BiCdSe2I (C2/m): theory against experiment

### Volume
| source | value | notes |
|---|---|---|
| vdW-DF3-opt2 | 29.14 Å³/atom | calculated |
| optB86b-vdW | 29.19 Å³/atom | calculated |
| r²SCAN+rVV10 | 29.12 Å³/atom | calculated |
| lab | 29.18 Å³/atom | 293 K, diffraction |